Compound; Space group; System; experiment; Method; Remark; Result
Al2GaP3; P3m1, trigonal; neutral vacancy on the phosphorus sublattice (next to 3 Al and 1 Ga), 24-atom simulation cell, with respect to the elemental phases; -; LDA; -; defect formation energy 3.87 eV
Al2CuPd6(001) surface; Fmmm, orthorhombic; film 18.2 angstroms in thickness; -; r²SCAN; -; surface formation energy 1.64 J m⁻²
GeLa4Ru4Si2Sn; I4mm, tetragonal; -; -; MACE-MPA-0 (machine-learned potential); -; V/N 22.7 Å³/atom
Cl4OOsTl; -; arsenic substituting for oxygen in a sheet, substituted fraction x = 1/4; -; r2SCAN+SOC; -; DOS within ~0.4 eV of E_F 0.404 states/eV per atom
Ag2Cu; P-3m1, trigonal; lithium substituting for silver (site 1 of 3), substituted fraction x = 1/24; -; r2SCAN+SOC; -; DOS within ~0.4 eV of E_F 0.272 states/eV per atom
AgCl; R3m; (11-20) surface, 6.3 Å film; bulk AgCl (Fm-3m): smallest direct gap = 5.1 eV (roughly, at an unstated temperature, from the absorption edge); HSE12; -; calculated minimum vertical band gap 3.708 eV
SrMg5Sn2O; Cm; -; -; sX-LDA; -; calculated band gap 0.00 eV
Pb3CdS2Se2; R-3m; (11-20) surface, 10.4 Å film; -; optB86b-vdW; doubtful: it includes the strain energy of another functional's geometry; surface formation energy 0.56 J m⁻²